Formula, Space group, System, Method, Theoretical electronic band gap [eV], observed
Nb3W2Mo(110) surface, No. 99, 9.0 Å thick, optB88-vdW, 0.00, -
Sc3Te4(001) surface, No. 12, 6.3 Å thick, PBEsol, 0.00, -
LaYAl2(110) surface, No. 123, 20.6 Å thick, r²SCAN+rVV10, 0.00, -
Ti3Ni, -, "(001) thin film, ~8 Å thick, outermost Ni replaced by Fe", HISS, 0.00, -
Ta2Nb2Ir, No. 69, -, LDA, 0.00, -
LaPtGe2, No. 11, -, r2SCAN, 0.00, -
Fe2Ni7(0001) surface, No. 162, 6.0 Å thick, PBEsol, 0.00, -
ordered CdSe0.5Te0.5(110) surface, No. 31, 8.0 Å thick, LDA, 0.91, -
AlP3, -, "(10-11) thin film, approximately 10 Å thick", HISS, 1.44, -
La2BiSbO4Te2, No. 38, -, RS-DDH, 1.25, -
BaCaPt, P4/nmm, "(100) surface, 7.1 Å film", HSE06, 0.00, -
Bi2O2BrI, No. 99, -, HSE06+D3(BJ), 2.30, "Bi2O2BrI (alloy, P4/nmm): band gap = 1.81 eV (diffuse-reflectance absorption edge)"
Ta2AuAl, -, "(110) thin film, ~8 Å thick, outermost Al replaced by In", SG4, 0.00, -
IrNiRu2Cu2, No. 12, -, HSE06, 0.00, -
FeCo5Zn2(100) surface, No. 139, 9.8 Å thick, r2SCAN, 0.00, -
NaRhS2, No. 164, -, PBEsol+DMFT, 1.36, -
Hf3Pd2NiGaAl2, Amm2, "(010) surface, 18.2 Å film", HISS, 0.00, -
La3Y2, R-3m, -, HSEsol, 0.00, -
Ag2AuGaF6(010) surface, No. 12, 12.8 Å thick, HSE06, 3.20, -
ZrHfO4, I41/a, -, r2SCAN, 4.84, -
W2TiVO8(100) surface, No. 44, 10.1 Å thick, PBEsol, 0.00, -
GaGe2Sb, I-42d, "(110) surface, 6.3 Å film", HSE06, 0.00, -
KBaSb, No. 216, -, LAK, 1.68, -
Al5P2As2Sb(010) surface, No. 8, 6.0 Å thick, BEEF-vdW, 0.43, -
MnCoPtAl(110) surface, No. 216, 6.3 Å thick, r2SCAN, 0.00, -
In4GeS3(001) surface, No. 59, 8.5 Å thick, r²SCAN+rVV10, 0.00, -
ZrTiCo2Ge2, No. 8, -, HSE06, 0.00, -
HfNiAuAl, No. 164, -, r2SCAN, 0.00, -
KLiCrO4(100) surface, No. 82, 5.5 Å thick, HSE06, 4.70, -
Sc5GeS5(100) surface, No. 12, 11.0 Å thick, r2SCAN, 0.00, -
MgZrRh(100) surface, No. 129, 16.2 Å thick, HSE06, 0.00, -
Ir2Pt, Cmcm, "(001) surface, 9.6 Å film", vdW-DF, 0.00, -